1. B2 TiCo (Pm-3m), (110) surface, 6.3 Å film: r2SCAN (remark: doubtful) calculated band gap 0.00 eV; vs experimental value: bulk TiCo (Pm-3m): band gap 0 eV (a metal, no gap)
2. Al2InSc3Sb6 (P4mm), neutral aluminum vacancy (VAl) (site 1 of 2), calculated in a cell of 48 atoms: PBE density of electronic states g(E) within roughly 0.4 eV on either side of the Fermi level 0.453 states/eV per atom
3. ordered In0.5Ga0.5BiO3 (R3): SevenNet-0 (machine-learned potential) compression modulus 95 GPa
4. Zr2GeSiO8 (Cmm2), neutral Zr vacancy (site 2 of 2), 24-atom cell: r2SCAN calculated largest eigenvalue gap in the neighborhood of the Fermi level 2.050 eV, calculated E_LUMO − E_HOMO 0.000 eV
5. NbMoSe4 (Pmma), sheet, 2 layers: LDA workfunction 5.90 eV
6. dhcp cobalt(0001) slab (P63/mmc), d_slab = 6.1 Å: EAM (force field) γ_surf 2.40 J m-2; vs experimental value: Co (phase not stated): mean surface energy 2.282 J/m² (high temperature, printed temperature unit doubtful)
7. diamond-cubic Ge (Fd-3m), (111) surface, 16.3 Å film, hydrogen-capped: LDA electron affinity χ 4.17 eV
8. Ni3Co3Fe2 (P-4m2): PBE density of electronic states g(E) within roughly 0.4 eV on either side of the Fermi level 0.855 states/eV per atom, degree of spin polarisation around E_F -42.03 %, maximum local spin moment 2.691 μ_B
9. Ca4Bi2S (Fmmm): MACE-MPA-0 (machine-learned potential) volume per atom 32.4 A^3/atom
10. ordered Sn0.5Si0.5C (P3m1), neutral tin vacancy (VSn) (site 2 of 3), calculated in a cell of 36 atoms: PBEsol (remark: doubtful: the moment doesn't fit the electron count, so bands are partly filled on this k-mesh) net μ_spin per cell 1.201 μ_B, maximum local spin moment 0.195 μ_B
11. SnZrS2Se2 (P2/m), arsenic atom occupying a selenium lattice site (AsSe), 1 of 8 replaced: LDA (remark: doubtful: it includes the strain energy of another functional's geometry) substitutional energy 1.43 eV
12. ordered Zr0.25Ti1.75N (Amm2): PBE formation enthalpy -1.28 eV atom⁻¹
13. TaAgS3 (Pnma), calcium atom occupying a silver lattice site (CaAg), Ca doping level: 12.5%: PBEsol cell parameter a 9.956 Å, b-axis lattice constant 3.474 Å, c 12.82 Å, average distance from the dopant site to its 4 nearest neighbors 2.731 Å, change in cell volume per atom 2.788 %
14. ordered MoSe1.5Te0.5 (P3m1), neutral molybdenum-on-selenium antisite (MoSe) (site 1 of 3), calculated in a cell of 24 atoms: rev-vdW-DF2 calculated largest eigenvalue gap in the neighborhood of the Fermi level 0.227 eV, calculated E_LUMO − E_HOMO 0.000 eV; vs experimental value: MoSe1.5Te0.5 (alloy, P63/mmc): optical gap 1.42 eV (1 layer, photoluminescence peak)
15. LuY2LaO6 (P3m1), neutral lanthanum-on-yttrium antisite (LaY) (4-fold site), 30-atom supercell, elemental reference states: PBE (remark: doubtful: it includes the strain energy of another functional's geometry) defect formation enthalpy ΔH_f 0.67 eV
16. Pb2SeSO6 (Pm): HSE06@PBE calculated band gap 4.08 eV
17. quartz-type germania(0001) slab, d_slab = 5.8 Å: PBE electron affinity χ 6.27 eV
18. TlSe-type TlInTe2(101) slab, d_slab = 5.4 Å: PBEsol (remark: doubtful: the cells may differ in a second way, such as a distortion that only some of them made, so their differences needn't come from the stated change) γ_surf -0.06 J m-2
19. CaC2-type lutetium dicarbide(100) slab, d_slab = 8.8 Å: revPBE+D3(BJ) workfunction 3.19 eV
20. In3P2As(010) slab (Imm2), d_slab = 19.2 Å: MS2 electron affinity χ 4.32 eV
21. Ti2CN (R-3m): PBE formation enthalpy -1.36 eV atom⁻¹
22. ordered In0.75Ga0.25S, 2D sheet: PBEsol (remark: doubtful) ionization energy 6.43 eV
23. BiRb3, thin (0001)-oriented layer, t ≈ 12 Å, outermost Rb atoms replaced with K: LDA (remark: doubtful: the gap is so narrow that the bands may be crossed or inverted) calculated band gap 0.10 eV
24. platinum disulfide (PtS2), aluminum atom occupying a platinum lattice site (AlPt) in a sheet, Al doping level: 25%: PBEsol (remark: doubtful: the moment doesn't fit the electron count, so bands are partly filled on this k-mesh) net μ_spin per cell 0.503 μ_B, maximum local spin moment 0.043 μ_B